Lattice constant c: theory against experiment

epsilon-Fe2N
- calculated, r2SCAN meta-GGA: 4.432 Å
- expt.: 4.42 Å (diffraction)

Th2Zn17 (R-3m)
- calculated, DFT (PBEsol): 13 Å
- expt.: 13.2 Å (Th2Zn17 type, hexagonal axes)

AgAlO2 (R-3m)
- calculated, r2SCAN meta-GGA: 17.67 Å
- calculated, DFT-LDA: 17.4 Å
- calculated, DFT (PBEsol): 17.59 Å
- expt.: 18.316 Å (3-layer polytype, powder XRD)
- expt.: 18.27 Å (3-layer polytype, powder)

BaSn3 (P63/mmc)
- calculated, DFT-LDA: 5.333 Å
- calculated, DFT (PBEsol): 5.388 Å
- calculated, r2SCAN meta-GGA: 5.528 Å
- expt.: 5.5 Å (hexagonal Ni3Sn type, 300 K, X-ray diffraction)
- expt.: 5.487 Å (hexagonal, single crystal, 300 K, single-crystal X-ray diffraction)
- expt.: 5.469 Å (hexagonal Ni3Sn type, single crystal, 120 K, single-crystal X-ray diffraction)

Na2MnGe2Se6 (I4/mcm)
- calculated, HSE06 hybrid DFT: 19.16 Å
- calculated, r2SCAN meta-GGA: 19.11 Å
- calculated, DFT (PBE): 19.17 Å
- expt.: 19.077 Å (153 K, diffraction)

UCoAl4 (P-62m)
- calculated, DFT (PBEsol): 4.06 Å
- expt.: 4.114 Å (293 K, diffraction)

Li2SrSiS4 (I-42m)
- calculated, r2SCAN meta-GGA: 7.768 Å
- expt.: 7.689 Å (tetragonal)

Ca2Au2Pb (P4/mbm)
- calculated, DFT-LDA: 3.8 Å
- calculated, DFT (PBEsol): 3.858 Å
- calculated, r2SCAN meta-GGA: 3.894 Å
- expt.: 3.825 Å (293 K, diffraction)